trigonal GeSi5C5Sn (space group P3m1), at a pressure of 10 GPa / DFT (PBEsol) / calculated band gap E_g 0.00 eV
monoclinic As2Se3 (space group P21/c), -1% uniaxial strain along [001] / DSH (remark: doubtful: the k-points may have missed a band edge, or a crossing of bands) / calculated band gap E_g 2.11 eV [expt.: unstrained As2Se3 (P21/c): band gap 1.99 eV (single crystal, 10 K, electroabsorption)]